Ba3Fe2O5S in P4/mmm was studied in MACE-MPA-0 (machine-learned potential), where its Voigt–Reuss–Hill shear modulus equals 30.38 GPa, its Young's modulus (Voigt–Reuss–Hill average) equals 80.56 GPa, its elastic modulus C11 equals 138.2 GPa, its elastic modulus C12 equals 77.30 GPa, its elastic modulus C13 equals 40.53 GPa and its elastic modulus C33 equals 114.8 GPa.

Within PBE+D3(BJ), Nb2WMoS8 in Pmm2 (+2% uniaxial strain along [100]) (remark: doubtful) is found to have a density of states N(E) averaged over approximately E_F ± 0.4 eV of 0.440 states/eV per atom.

Within PBE+U, B2 Mn3 O12 Sr3 in P-62m is found to have a magnetization M of 0.45 μ_B/atom.

Within PBEsol, O3-type NaCrS2 in R-3m (-1% (0001) biaxial strain) is found to have a calculated VBM–CBM gap of 0.79 eV.

Within GW (G0W0 from PBE), rocksalt NaF in Fm-3m (+1.5% (111) biaxial strain, out-of-plane dimension fixed) is found to have a calculated VBM–CBM gap of 10.41 eV. As measured, unstrained NaF (Fm-3m) has a band gap of 11.5 eV.

Li2TaNbO6 in R3 was studied in PBEsol (remark: doubtful), where its electron band mass equals 1.24 mₑ.

the sodium calcium cobalt fluoride NaCaCo2F7 in Imma was studied in PBE+U, where its calculated lowest unoccupied minus highest occupied band energy on the Brillouin-zone sampling grid (can exceed the band gap, 0 if smaller than 0.1 eV) equals 3.27 eV.

ordered Na0.5Li0.5GaTe2 in I-42m was studied in PW91 (remark: doubtful: it includes the strain energy of another functional's geometry), where its ΔE relative to the I-4 configuration equals 39.82 meV per atom.

Within PBEsol, CuAu-ordered Ga2AsSb in P-4m2 (on the lattice of Al2AsSb) (remark: doubtful) is found to have an elastic modulus C44 of 41.58 GPa, a ν_VRH of 0.256, a polycrystalline longitudinal sound velocity of 4.250 km s⁻¹, a transverse elastic wave velocity in the polycrystal of 2.434 km s⁻¹ and a Θ_D (elastic) of 271.8 K.

HfTiSi4 in F222 was studied in r2SCAN (remark: doubtful: it includes the strain energy of another functional's geometry), where its formation energy from the elements equals -0.47 eV atom⁻¹.

Within PBE, the Ni-Ru-Al compound NiRu2Al3 in P-3m1 is found to have a density of states N(E) averaged over approximately E_F ± 0.2 eV of 0.240 states/eV per atom, a direction-averaged Drude plasma frequency of 4.921 eV, a ħω_p,ab of 5.107 eV, an unscreened plasma frequency along c of 4.526 eV, an orientationally averaged ρλ figure of merit of 14.90 10⁻¹⁶ Ω m² and a (ρλ)_ab of 14.03 10⁻¹⁶ Ω m².

Within PBE, As4 Cu6 Hg3 S12 in R3 (+1% strain applied along the [0001] axis) is found to have a mean transverse strain ε_trans of -0.256 %.

α-LiGaO2 (-1.5% strain applied along the [0001] axis) was studied in PW91, where its strain-induced change in total energy equals 1.317 meV per atom and its σ (uniaxial, tension positive) equals -3.018 GPa.

rocksalt SrTe (+2.4% axial strain along [001] at fixed cross-section) was studied in PBE, where its frequency of the lowest Γ-point optical mode (negative values denote imaginary frequencies) equals 90.59 cm^-1, its relative permittivity ε_r (electronic contribution, averaged over directions) equals 5.873, its isotropically averaged refractive index n(λ → ∞) equals 2.424 and its birefringence (n_e − n_o) equals -0.013. As measured, unstrained SrTe (Fm-3m) has a refractive index of 2.41 (at 589 nm).

Within PBE+D3(BJ), O3 Sb2 in Fdd2 is found to have a ρ of 4.826 g cm⁻³, a mean nearest-neighbour (NN) spacing of 1.983 Å, a cell parameter a of 9.609 Å, a b of 18.40 Å, a lattice constant c of 4.539 Å and a mean distance d_avg of the 3 nearest atoms from the Sb site of 1.992 Å. Experiment gives O3 Sb2 (phase not stated) a density of 5.75 g/cm³ (pigment, from specific gravity).

γ-InSe in R3m (at 1.5 GPa) was studied in PBE+D3(BJ) (remark: without LO-TO splitting), where its ω_max(Γ) equals 230 cm^-1. In the lab, InSe (gamma (layered), R3m) at ambient pressure shows a highest zone-centre phonon of 227 cm⁻¹ (Raman).